YRu3Si2 (P6/mmm), ε_biax = -1% in the (10-10) plane; optB88-vdW (remark: doubtful); electronic DOS in a window of about ±0.2 eV centered on the Fermi energy 0.883 states/eV per atom
Bi2InSbTe6 (Pm); HSE06 hybrid DFT; computed smallest direct gap 1.091 eV
magnesium metavanadate (MgV2O6) (P-31m); vdW-DF3-opt1; atomic volume 10.0 Å3/atom; vs measured: MgV2O6 (C2/m): volume = 11.28 Å³/atom (diffraction)
1T-SnSe2 (P-3m1), +1.5% biaxial strain in the (10-10) plane, other dimensions held; N12-SX; effective mass of electrons 0.39 m0; vs measured: unstrained SnSe2 (trigonal, P-3m1): electron mass = 0.4 m_e
Ba3Ag2P4 (C2/m); HSE06 hybrid DFT; E_f -0.78 eV per atom
rock-salt CdS (Fm-3m), +1.2% biaxial strain in the (111) plane; revM11; computed E_gap 5.70 eV; vs measured: unstrained CdS (phase not stated): band gap = 2.42 eV (direct, bulk)
Mg3Pd4In2 (P-3m1); GGA-PBEsol; min. optical phonon freq. at Γ (imag. as negative) 54.67 1/cm
WZrSiGe3 (C2); r2SCAN meta-GGA; E_f -0.17 eV per atom
Pb2Zn2SeTe3 (P3m1); rev-vdW-DF2; effective mass of electrons 0.10 m0
Magnéli phase violet tungsten oxide, +1.5% biaxial strain in (001), no Poisson relaxation; r2SCAN meta-GGA; avg. NN distance r_NN 1.898 Å; shortest W–neighbor distance in the first coordination shell 1.782 Å; maximum first-shell bond length around tungsten 2.163 Å
Zr3Ir2Cu (Cmmm), -1.5% [001] uniaxial strain; r2SCAN meta-GGA; atomic volume 17.6 Å3/atom
In2B3N5 (I-4m2); GGA-PBEsol (remark: without LO-TO splitting); highest optical phonon frequency at Γ 1021 1/cm
C2H6O6 (P21/c), at 3 GPa; rVV10 (remark: without LO-TO splitting); highest optical phonon frequency at Γ 3008 1/cm; vs measured: C2H6O6 (P21/c) at ambient pressure: highest zone-centre phonon = 3498 cm⁻¹ (295 K, polarized infrared reflectance)
Mg4Ta2O9 (P-3c1), ordering with P-3c1 symmetry, 17% of pairs unlike; SCAN; computed smallest direct gap 2.529 eV
tetragonal zircon BVO (I41/amd), ε_biax = -1.2% in the (001) plane; PBE0; computed E_gap 4.32 eV
Cr3Si-type Nb3Si, ε_biax = -2.4% in the (111) plane; GGA-PBEsol; atomic volume 15.7 Å3/atom; vs measured: unstrained Nb3Si (Pm-3m): volume = 18.79 Å³/atom (diffraction)
Ti3Ag3Au (Cmmm), ε_biax = -1.6% in the (010) plane; GGA-PBEsol; magnetization M 0.08 μB/atom
MoMnF5 (C2/c); r2SCAN meta-GGA; harmonic average of the effective mass of holes over crystal directions 3.707 m0; largest local spin magnetic moment μ_spin 4.600 μB
Ti5MoRh4 (P4/mmm); PBEsol+DMFT; largest long-lived d-shell local moment in the paramagnetic state 0.185 μB; max. d-shell μ_inst 1.737 μB; m*/m_band 1.174
AgCuIn2Bi4 (P3m1); PET-OMat-S (machine-learned potential); second-order elastic constant C44 6.59 GPa; Poisson's ratio (Voigt–Reuss–Hill average) 0.424; isotropic aggregate V_P 2.443 km/s; transverse wave speed c_T in a polycrystalline solid 0.886 km/s; elastic Debye temperature θ_D 98.03 K
NaMnO2 (P-1); LDA+U; magnetization M 0.00 μB/atom
Fe5Pt3 (I4/mmm); GGA-PBEsol; E_f -0.11 eV per atom
CV2 (Pbcn), -2% [100] uniaxial strain; PBEsol+DMFT; largest long-lived d-shell local moment in the paramagnetic state 0.131 μB; max. d-shell μ_inst 1.789 μB; m*/m_band 1.218
Zr8SiC3 (R-3m), under an applied pressure of 12 GPa; r2SCAN meta-GGA; computed E_gap 0.00 eV
Sc4FeZnAlGa (R3m); vdW-DF2; electronic DOS in a window of about ±0.2 eV centered on the Fermi energy 0.556 states/eV per atom
NiCu (Pm-3m); SCAN+rVV10; atomic volume 10.7 Å3/atom
LaCu2As2 (P-3m1); HSE06 hybrid DFT; electronic DOS in a window of about ±0.2 eV centered on the Fermi energy 0.449 states/eV per atom
Ba6Mo2N6O (R-3); HSE06 hybrid DFT; effective mass of electrons 1.30 m0
Cu2HgSnS4 (C2); PET-OMat-S (machine-learned potential); E − E(I-42m ordering) 4.151 meV/atom
MoCo2CuAl4 (R-3m); rSCAN; atomic volume 12.7 Å3/atom
InAl5As3P3 (P3m1); HSE06 hybrid DFT; effective mass of electrons 0.32 m0
TiCo6Pt5 (Cmmm); rVV10; magnetization M 0.81 μB/atom